rock salt nickelous oxide, temperature: 300
functional: Boltzmann equation in the hybrid HSE06
remark: without scattering by spins
average κ_L at 300 K (HSE06, BTE): 39.50 W/mK
lattice thermal conductivity along the least conductive direction at 300 K (BTE, HSE06): 39.50 W/mK
κ_ph anisotropy ratio (max/min, 300 K, HSE06-BTE): 1.00
observed: thermal conductivity 30 W/(m K) (300 K)

CoAl₂ in Fm3̄m, No. 225
functional: DFT-PBEsol
crystal density: 4.26 g/cc
decomposition energy (negative if stable): 225 meV/atom
electronic DOS g(E_F): 0.65 per eV per atom

Mg₃Ni₃MnO₈ in R3̄m, No. 166
functional: r²SCAN+U
V/N: 9.7 Å³/atom

KNbMo₂Si₆N₁₂ in P6̄2m, No. 189, temperature: 300
functional: Boltzmann equation in r²SCAN
mean fractional phonon linewidth ⟨Γ/ω⟩ at T = 300 K from r²SCAN: 0.2 %
fractional contribution of intermode tunnelling to κ_ph at T = 300 K from the phonon Boltzmann equation in r2SCAN: 2.13 %

CdHfN₂ in I4̄2d, No. 122, temperature: 300
functional: Boltzmann equation in PET-MAD, on a structure that the potential relaxed and DFT didn't
orientationally averaged κ_ph at T = 300 K from the BTE with MLIP force constants: 23.59 W/mK
κ_L along the highest-κ_L direction (BTE, MLIP, 300 K): 25.19 W/mK
LTC in the most thermally resistive direction at 300 K from the phonon Boltzmann equation with MLIP force constants: 22.79 W/mK
ratio of largest to smallest principal lattice thermal conductivity at 300 K from the phonon Boltzmann equation with a machine-learnt potential: 1.11
average isotopically pure lattice thermal conductivity at 300 K (BTE, machine-learning potential): 24.45 W/mK
phonon ⟨Γ/ω⟩ at 300 K (MLIP, BTE): 0.70 %

Nd6YGa in P4/mmm
functional: DFT-r2SCAN
remark: 4f moments left out
maximum local magnetic moment: 0.27 μ_B
μ_0M: 0.00 T
abs((N_↑ − N_↓)/(N_↑ + N_↓)) at E_F: 0.00 %
energy gain of the FM state over the most stable alternative spin configuration: -10 meV per magnetic atom

In₃Ga₄AlSe₁₂S₈ in P1, No. 1
functional: r²SCAN+rVV10
heat of formation: -0.52 eV per atom

YbW₄C₄ in I4/m, No. 87, (130) face
functional: DFT-r2SCAN
surface energy σ: 2.25 J m-2

Cu₃ScO₆ in Cmmm, No. 65
functional: r²SCAN+U
bulk elastic modulus: 191 GPa

divanadium pentoxide in C2/c, No. 15, temperature: 300
functional: Boltzmann equation in PET-MAD, on a structure that the potential relaxed and DFT didn't
off-diagonal share of the lattice thermal conductivity at 300 K in an MLIP-based BTE calculation: 10.92 %
4ph share of the total scattering rate of heat-carrying phonons at 300 K (phonon BTE with an ML potential): 5.2 %
mean free path above which phonons carry half of the heat at 300 K (Boltzmann transport, machine-learned potential): 12.8 nm
aa component of the lattice thermal conductivity tensor at 300 K (phonon Boltzmann equation, ML interatomic potential): 8.07 W/mK
BTE-calculated LTC along the b axis at 300 K using a machine-learning force field (MLFF): 5.82 W/mK
c-axis lattice thermal conductivity at 300 K from the Boltzmann transport equation with a machine-learned potential: 4.76 W/mK
observed: V2O5 (Pmmn): thermal conductivity 4.4 W/(m K) (298 K)

MgMn₂F₆ in R3, No. 146
functional: a switching path (energies and Berry phases in r²SCAN+U)
ideal switching field: 63.4 MV/cm

RbAuAl₂Te₄ in P1, No. 1
functional: DFT-r2SCAN
heat of formation: -0.64 eV per atom

FeSn2SbO8 in P2, (11-1) surface
functional: r²SCAN+U
remark: may be polar
surface energy σ: 1.55 J m-2

tungsten(VI) oxytetrafluoride in I4/m, No. 87, (231) face
functional: r²SCAN+U+rVV10
surface energy σ: 0.08 J m-2

InSn₂Se₄ in R3̄m, No. 166
functional: optB86b-vdW
heat of formation: -0.45 eV per atom

GdAuTi₂O₆ in Pmc2₁, No. 26, (100) face
functional: DFT-r2SCAN
surface energy σ: 0.84 J m-2

NaPrSnSe3 in Imm2
functional: r²SCAN+rVV10
V/N: 27.3 Å³/atom

ZrTeS in P21/m, temperature: 600, bands: hse06, doping: 20
functional: Boltzmann transport in two models of scattering (r²SCAN's bands fitted to HSE06's, with spin-orbit coupling)
two-signed thermoelectric power at T = 600 K: 0.0 μV K⁻¹

Be₂PN₃ in Cc, No. 9
functional: Boltzmann equation in the hybrid HSE06
κ_ph anisotropy ratio (max/min, 300 K, HSE06-BTE): 1.38
lattice thermal conductivity along the least conductive direction at 300 K (BTE, HSE06): 125.62 W/mK
average phonon linewidth-to-frequency ratio at 300 K from the Boltzmann transport equation with HSE06: 0.16 %
average κ_L at 300 K (HSE06, BTE): 145.27 W/mK
directionally averaged HSE06 κ_L at 300 K with 20 nm grains: 22.7 W/mK

CsTlSn₂S₃ in C2, No. 5
functional: r²SCAN+rVV10
shear elastic modulus: 10 GPa
Young modulus: 25 GPa

digallium pentatelluride in P4/mcc, No. 124
functional: r²SCAN+rVV10
V/N: 32.4 Å³/atom

PtGa₂V₂Te₇ in P3m1, No. 156
functional: DFT-HSE06
calculated E_g (direct): 0.64 eV

Ti₃Re₂FeO in Fd3̄m, No. 227
functional: DFT-r2SCAN
crystal density: 10.32 g/cc
decomposition energy (negative if stable): 128 meV/atom
energy of cohesion: 6.13 eV per atom
electronic DOS g(E_F): 0.58 per eV per atom

D022 TiAl3 in I4/mmm
functional: r²SCAN, from the optical spectrum
free-carrier plasma frequency ω_p: 4.41 eV

Pb₃Bi₂Te₆ in Fddd, No. 70
functional: DFT-HSE06
calculated E_g (direct): 0.88 eV

PtBe in P2₁3, No. 198
functional: DFT-r2SCAN
heat of formation: -0.65 eV per atom

MoTeO6 in R-3
functional: DFT-r2SCAN
crystal density: 5.50 g/cc
energy of cohesion: 4.56 eV per atom

CaCdSiS4 in Ama2
functional: r²SCAN+rVV10
crystal density: 3.32 g/cc
decomposition energy (negative if stable): 9 meV/atom
energy of cohesion: 4.23 eV per atom

Fe₂TaW₃O₁₂ in P1̄, No. 2
functional: DFT-r2SCAN
remark: the magnetic order is undecided
maximum local magnetic moment: 3.38 μ_B
μ_0M: 0.39 T
abs((N_↑ − N_↓)/(N_↑ + N_↓)) at E_F: 34 %
energy gain of the FM state over the most stable alternative spin configuration: 1 meV per magnetic atom

MgPd in P4/mmm, No. 123
functional: DFT-r2SCAN
V/N: 15.6 Å³/atom
observed: MgPd (Pm-3m): volume 15.78 Å³/atom (diffraction)

Mg₂SbN₃ in Imm2, No. 44
functional: DFT-r2SCAN
V/N: 13.5 Å³/atom

Sn₃P₄ in P4̄3m, No. 215, (311) face
functional: DFT-r2SCAN
remark: may be polar
surface energy σ: 0.62 J m-2